Within HSE06, BaHfRuAs2 in I-4m2 (remark: doubtful: it includes the strain energy of another functional's geometry) is found to have an E_form of -1.0 eV atom⁻¹.
WRhPt in Imm2 was studied in r²SCAN, where its E_form equals -0.3 eV atom⁻¹.
Within r²SCAN, MgScInGa in Pmmm is found to have a volumetric mass density of 5.296 g/cm³, a nearest-neighbor distance averaged over all atoms of 3.012 Å, a lattice constant a of 4.204 Å, a cell length b of 4.315 Å, a c of 4.388 Å and an average distance from the Ga site to its 12 nearest neighbors of 3.042 Å.
Ni2CuSn in I4/mmm ((001) plane strained biaxially by -1%) was studied in HSE06 (remark: doubtful: it relaxed to a cell whose proportions differ from the given one's by over 8%), where its softest optical mode frequency at q = 0 (negative if unstable) equals 155.0 cm⁻¹.
HfSnO4 in C2/c ((100) plane strained biaxially by +1.5%, remaining dimensions unchanged) was studied in DD-r²SCANH, where its computed energy gap equals 5.6 eV.
Sr2CuInO3S in P4/nmm was studied in HSE06, where its computed energy gap equals 2.0 eV. When it is measured, the band gap is 2.29 eV (powder, diffuse reflectance).
Within HSE06+D3(BJ), Hf2SnS4Se2 in P3m1 is found to have an average volume per atom of 22 Å3/atom.
Within HISS, Pd2AgAs in Fm-3m is found to have a softest optical mode frequency at q = 0 (negative if unstable) of 96.90 cm⁻¹.